orthorhombic CdMg4S2Se3 (space group Imm2, no. 44) | r²SCAN0 | volume 25.1 Å³/atom
monoclinic Cu2ZnGeS2Te2 (space group C2, no. 5) | SevenNet-l3i5 (machine-learned potential) | volume 23.3 Å³/atom
SrMg2Li6 (space group Immm) | hybrid DFT (HSE06) | volume 25.9 Å³/atom
tetragonal Zr5Pt4Au (space group P4/mmm, no. 123) | DFT-PBEsol | volume 17.8 Å³/atom
orthorhombic BaPbNCl (space group Pmm2, no. 25), under 4.5 GPa | DFT-PBEsol | volume 23.8 Å³/atom
monoclinic CsRb3Cu2Sn2 (space group Pm, no. 6), +0.5% (010) biaxial strain | DFT (r2SCAN) | volume 40.0 Å³/atom
Sc4RhAu2Ga (space group R-3m), at 4.5 GPa | DFT (r2SCAN) | volume 18.0 Å³/atom
rhombohedral In3GaTe2Se2 (space group R3m, no. 160), -2.4% (0001) biaxial strain | PET-OMat-S+D3(BJ) (machine-learned potential) | volume 29.8 Å³/atom
C10H6O6 (space group C2/c) | rVV10 (remark: doubtful: two programs disagree under rVV10) | volume 9.9 Å³/atom; vs measured: volume = 10.47 Å³/atom (296 K, diffraction)
monoclinic Ni3AgSb2Bi (space group Cm, no. 8), +0.75% uniaxial deformation along [001] | PET-MAD-S 1.6 (machine-learned potential) | volume 18.3 Å³/atom
orthorhombic HCl (space group Pnma, no. 62), under 1.5 GPa | rev-vdW-DF2 | volume 15.9 Å³/atom; vs measured: HCl (Cmc21) at ambient pressure: volume = 19.77 Å³/atom (diffraction)
hexagonal SiSe2 (space group P63/mmc, no. 194) | DFT (LDA) | volume 19.5 Å³/atom; vs measured: SiSe2 (Ibam): volume = 28.28 Å³/atom (diffraction)
tetragonal PdPtNi2Ge2 (space group P4mm, no. 99) | DFT-PBEsol | volume 13.3 Å³/atom
HfPd (space group P4/nmm), +1.5% biaxial strain in the (110) plane | DFT (r2SCAN) | volume 18.5 Å³/atom
tetragonal CdScBi (space group P4/nmm, no. 129) | DFT (r2SCAN) | volume 26.5 Å³/atom
monoclinic Ru4NiAl5 (space group C2/m, no. 12), -3% uniaxial deformation along [010] | PET-MAD-S 1.6 (machine-learned potential) | volume 12.8 Å³/atom
monoclinic HfSe3 (space group P21/m, no. 11), +0.75% uniaxial deformation along [010] | HSE06+D3 | volume 23.8 Å³/atom
C10H10Fe (space group P21/c), at 3 GPa | rVV10 | volume 7.7 Å³/atom
B5N3As2 (space group Cm), +1% biaxial strain in the (001) plane | DFT-PBEsol | volume 8.7 Å³/atom
tetragonal PdIn5 (space group P4/mmm, no. 123), +1.5% uniaxial deformation along [110] | PET-OMat-S (machine-learned potential) | volume 27.0 Å³/atom
hexagonal V3Nb3Ge2Si (space group P-62m, no. 189), FM | DFT (r2SCAN) | volume 15.3 Å³/atom
cubic Co2AlSi (space group Fm-3m, no. 225), antiferromagnetic order between adjacent (110) planes | OFR2 | volume 10.7 Å³/atom
hexagonal LaPdAl (space group P-6m2, no. 187) | AM05 | volume 22.7 Å³/atom
Mo2AuSe4 (space group Fd-3m) | DFT (r2SCAN) (remark: not the ground state) | volume 23.1 Å³/atom